Simulation summary

compound & symmetry & case & functional & remark & result & measured \\
\hline
SrZnOTe & P21 & - & B3LYP & - & calculated widest gap in the density of states around EF 3.123 eV; calculated HOMO-LUMO gap 3.123 eV & - \\
PtI3 & C2/c & Pd substituting for Pt (6-fold site), 1 in 8 & LAK & - & calculated widest gap in the density of states around EF 0.444 eV; calculated HOMO-LUMO gap 0.444 eV & - \\
Li3PS4 & Pmn21 & I substituting for S (site 2 of 3), 1 in 16 & HSE & - & calculated widest gap in the density of states around EF 1.403 eV; calculated HOMO-LUMO gap 1.398 eV; net μ_spin per cell 1 μB; maximum local spin moment 0.265 μB & - \\
tetragonal lead(II) oxide & - & Pb-site As, 1 in 16 & HSE & - & calculated widest gap in the density of states around EF 1.766 eV; calculated HOMO-LUMO gap 0.000 eV & undoped PbO (α, P4/nmm): band gap 1.96 eV (direct) \\
Fr2GeP2 & Ibam & Ge-site Nb, 25% Nb & HSE & - & calculated widest gap in the density of states around EF 0.857 eV; calculated HOMO-LUMO gap 0.857 eV; net μ_spin per cell 1 μB; maximum local spin moment 0.590 μB & - \\
Tl3PO4 & P63 & Sb substituting for P, 1 in 4 & HISS & - & calculated widest gap in the density of states around EF 3.704 eV; calculated HOMO-LUMO gap 3.704 eV & - \\
M-type GdTaO4 & C2/c & K substituting for Ta, 1 in 8 & HSE & - & calculated widest gap in the density of states around EF 3.331 eV; calculated HOMO-LUMO gap 2.126 eV; net μ_spin per cell 52 μB; maximum local spin moment 6.848 μB & - \\
CsMo3S3 & P63/m & Mo-site Sb, 1 in 12 & CAM-B3LYP & doubtful & calculated widest gap in the density of states around EF 2.834 eV & - \\
GaAl7As4Sb4 & R3m & neutral Ga antisite on the Al site (site 6 of 7), 48-atom cell & HSE & - & calculated widest gap in the density of states around EF 1.093 eV; calculated HOMO-LUMO gap 1.093 eV & - \\
Li2CrCl4 & C2/c & neutral Cr self-interstitial, 28-atom cell & HSE & not the ground state & calculated widest gap in the density of states around EF 1.011 eV; net μ_spin per cell 22 μB; maximum local spin moment 3.955 μB & - \\
ordered MgS0.25Te0.75 & Pmn21 & - & HSE & - & calculated widest gap in the density of states around EF 3.302 eV; calculated HOMO-LUMO gap 3.302 eV & - \\
ordered Ba0.5Ca0.5O & Pnma & Ba-site Sc, 1 in 8 & GGA-PBEsol & doubtful: the moment doesn't fit the electron count, so bands are partly filled on this k-mesh & calculated widest gap in the density of states around EF 2.720 eV; calculated HOMO-LUMO gap 0.000 eV & - \\
ZrSn3S5Se3 & P3m1 & neutral Se antisite on the Sn site (site 3 of 3), 36-atom cell & HSE06+D3 & - & calculated widest gap in the density of states around EF 1.566 eV; calculated HOMO-LUMO gap 1.566 eV & - \\
MgCdZnSe3 & P3m1 & - & HSE & - & calculated widest gap in the density of states around EF 2.063 eV; calculated HOMO-LUMO gap 2.063 eV & - \\
AsNbO4 & P-1 & neutral Nb antisite on the As site, 36-atom cell & r²SCAN+D3(BJ) & - & calculated widest gap in the density of states around EF 2.097 eV; calculated HOMO-LUMO gap 0.262 eV & - \\
La2PbI2 & P-3m1 & - & HSE06+D3(BJ) & - & calculated widest gap in the density of states around EF 0.468 eV; calculated HOMO-LUMO gap 0.468 eV & - \\
Ga2Al3AsSb4 & P1 & - & HSE & - & calculated widest gap in the density of states around EF 1.109 eV; calculated HOMO-LUMO gap 1.109 eV & - \\
SrPdF6 & R-3 & neutral vacant Sr site, 32-atom cell & GGA-PBEsol & - & calculated widest gap in the density of states around EF 1.808 eV; calculated HOMO-LUMO gap 0.000 eV & - \\
CdZn7Te8 & P3m1 & - & HSE & - & calculated widest gap in the density of states around EF 1.879 eV; calculated HOMO-LUMO gap 1.879 eV & - \\
zinc-blende InAs & F-43m & W substituting for In, 1 in 16 & TPSSh & doubtful: the moment doesn't fit the electron count, so bands are partly filled on this k-mesh & calculated widest gap in the density of states around EF 0.333 eV; calculated HOMO-LUMO gap 0.000 eV; net μ_spin per cell 1.25 μB; maximum local spin moment 0.818 μB & undoped InAs (F-43m): band gap 0.36 eV \\
MgHgZn4S6 & P3m1 & - & revPBE0 & - & calculated widest gap in the density of states around EF 2.865 eV; calculated HOMO-LUMO gap 2.865 eV & - \\
ThTl2F6 & P-62m & neutral F vacancy (1-fold site), 27-atom cell & DD-r²SCANH & - & calculated widest gap in the density of states around EF 3.928 eV; calculated HOMO-LUMO gap 1.393 eV; net μ_spin per cell 1 μB; maximum local spin moment 0.064 μB & - \\
AgCNS & C2/c & - & DSH & - & calculated widest gap in the density of states around EF 4.424 eV; calculated HOMO-LUMO gap 4.424 eV & AgCNS (C2/c): band gap 3.4 eV (powder, nanostructure, diffuse reflectance) \\
NbSeO5 & P1 & Nb-site Bi (6-fold site), 1 in 4 & HSE & - & calculated widest gap in the density of states around EF 2.925 eV; calculated HOMO-LUMO gap 2.925 eV & - \\
AgInTe2 & I-42d & - & HSE & - & calculated widest gap in the density of states around EF 0.959 eV; calculated HOMO-LUMO gap 0.959 eV & band gap 0.96 eV (chalcopyrite) \\
MgSnSb2 & I-42d & Ca substituting for Mg, 1 in 10 & HSE & - & calculated widest gap in the density of states around EF 1.050 eV; calculated HOMO-LUMO gap 1.050 eV & - \\
LuSi2TaO8 & I-4m2 & neutral vacant O site (site 1 of 2), 36-atom cell & DD-r²SCANH+SOC & - & calculated widest gap in the density of states around EF 3.779 eV; calculated HOMO-LUMO gap 3.779 eV & - \\
NaSrBO3 (sodium strontium orthoborate) & P21/c & Na-site Mg, 1 in 8 & vdW-DF3-opt2 & - & calculated widest gap in the density of states around EF 3.695 eV; calculated HOMO-LUMO gap 0.000 eV & - \\
Bi2O2Se & I4/mmm & - & DFT-LDA & - & calculated widest gap in the density of states around EF 0.485 eV; calculated HOMO-LUMO gap 0.485 eV & - \\
Cd2Sn2P3Sb & C2 & Sn-site Pb, 1 in 8 & HSE & - & calculated widest gap in the density of states around EF 0.649 eV; calculated HOMO-LUMO gap 0.649 eV & - \\
GaSF & Pnnm & S-site As, 1 in 8 & HSE06+D3 & - & calculated widest gap in the density of states around EF 1.933 eV; calculated HOMO-LUMO gap 1.933 eV; net μ_spin per cell 1 μB; maximum local spin moment 0.413 μB & - \\
ZrS2 (zirconium disulfide) & C2/m & - & HSE & - & calculated widest gap in the density of states around EF 1.789 eV; calculated HOMO-LUMO gap 1.789 eV & ZrS2 (1T octahedral layered, P-3m1): band gap 1.68 eV \\